mBJ predicts that CrVF6 (R-3) has a maximum local spin moment of 2.777 Bohr magnetons.

HISS predicts that the strontium copper oxide SrCuO₂ (Cmcm) (uniaxial strain ε = +1% along [010]) has a maximum local spin moment of 0.768 Bohr magnetons, a ΔE vs. the undeformed cell of 0.602 meV atom⁻¹ and a uniaxial stress (tension positive) of 1.398 GPa.

DFT (LDA) predicts that the barium calcium cobalt oxide Ba₃CaCo₂O₈ (P3̄m1) (remark: not the ground state) has a maximum local spin moment of 2.915 Bohr magnetons.

DFT-r2SCAN predicts that the copper silver bismuth fluoride CuAgBiF₈ (Cm) has a maximum local spin moment of 0.783 Bohr magnetons.

PBEsol+U gives the strontium lutetium iron oxide Sr₂LuFeO₆ (Fm3̄m) a maximum local spin moment of 2.705 Bohr magnetons.

LDA+U predicts that Cs₂FeBrF₆ (I4/mmm) has a maximum local spin moment of 4.151 Bohr magnetons.

DFT-HSE06 gives La2NiO4 (I4/mmm) (+4.5% uniaxial strain along [001], other dimensions held) (remark: not the ground state) a maximum local spin moment of 1.726 Bohr magnetons. As measured, unstrained La2NiO4 (P42/ncm) has an ordered moment of 1.7 μB (for Ni, roughly).

r2SCAN+rVV10 gives C₁₄H₂₄CoN₂O₁₅As₄ (C2/c) (remark: doubtful) a maximum local spin moment of 2.641 Bohr magnetons.

HISS predicts that Cd₂MnPN₄ (Amm2) (keeping the Zn₂MnPN₄ lattice) has a maximum local spin moment of 3.385 Bohr magnetons.

HLE17 gives the potassium silver ruthenium chloride KAgRuCl₆ (P312) (remark: doubtful: the cells may be in different spin or electronic states, so their differences needn't come from the stated change) a maximum local spin moment of 1.486 Bohr magnetons.

MS-PBEl predicts that the nickel platinum oxide NiPtO₃ (R3̄) has a maximum local spin moment of 1.602 Bohr magnetons.

DFT-HSE06 predicts that Hf3MnPd12 (P4/mmm) (+1.5% shear strain between [001] and [110]) (remark: doubtful: the result may have an error that comes from the set-up or the analysis) has a maximum local spin moment of 4.567 Bohr magnetons.

DFT-HSE06 gives VCoSb (F-43m) (spins parallel) a maximum local spin moment of 2.011 Bohr magnetons.

DFT-r2SCAN gives the lanthanum copper fluoride LaCuF₆ (R3̄m) (keeping the AcCuF₆ lattice) a maximum local spin moment of 1.151 Bohr magnetons.

DFT-PBEsol predicts that the uranium palladium silicide UPd₂Si₂ (I4/mmm) ((001)-plane biaxial strain: +2.4%) (remark: doubtful: the result may have an error that comes from the set-up or the analysis) has a maximum local spin moment of 1.922 Bohr magnetons. Experiment gives unstrained UPd2Si2 (ThCr2Si2 type, I4/mmm) an ordered moment of 2 μB (for U).

DFT-HSE06 predicts that the manganese copper sulfide MnCuS₂ (R3̄m) has a maximum local spin moment of 2.099 Bohr magnetons.

DFT-PBEsol gives Sc4CoCu3 (P4/mmm) (-3.6% biaxial strain in the (001) plane, other dimensions held) (remark: doubtful) a maximum local spin moment of 0.351 Bohr magnetons and a ΔE vs. the undeformed cell of 32.25 meV atom⁻¹.

DFT-HSE06 predicts that the sodium aluminum vanadium oxide Na₂AlVO₄ (P2/m) (remark: not the ground state) has a maximum local spin moment of 1.852 Bohr magnetons.

DFT-PBEsol predicts that Na2LiFeH6 (P-3m1) (spins 120° spiral) has a maximum local spin moment of 1.091 Bohr magnetons and an energy difference E − E(ferromagnetic start) of 2.531 meV per Fe atom.

DFT-HSE06 predicts that the potassium rhodium fluoride KRhF₆ (R3̄) ((101̄0)-plane biaxial strain: +1%) has a maximum local spin moment of 1.359 Bohr magnetons.

MS2 gives cubic K₂ReCl₆ (uniaxial strain ε = +3% along [001]) (remark: not the ground state) a maximum local spin moment of 2.244 Bohr magnetons. Experimentally, unstrained K2ReCl6 (Fm-3m) has an ordered moment of 2.6 μB (for Re, neutron diffraction).

DFT-PBEsol gives Ni₂GeO₄ (Fd3̄m) (uniaxial strain ε = -1.5% along [110]) a maximum local spin moment of 1.540 Bohr magnetons, a ΔE vs. the undeformed cell of 1.518 meV atom⁻¹ and a uniaxial stress (tension positive) of -3.109 GPa. Experimentally, unstrained Ni2GeO4 (cubic, Fd-3m) has an ordered moment of 2.2 μB (for Ni, 4.2 K).

HSE06+D3(BJ) gives NbMo2Se4Te2 (P-6m2) (+1.6% uniaxial strain along [11-20]) a maximum local spin moment of 0.354 Bohr magnetons.

MS-B86bl predicts that the iron palladium boride FePd₃B₄ (Pmm2) (parallel spins) has a maximum local spin moment of 1.823 Bohr magnetons.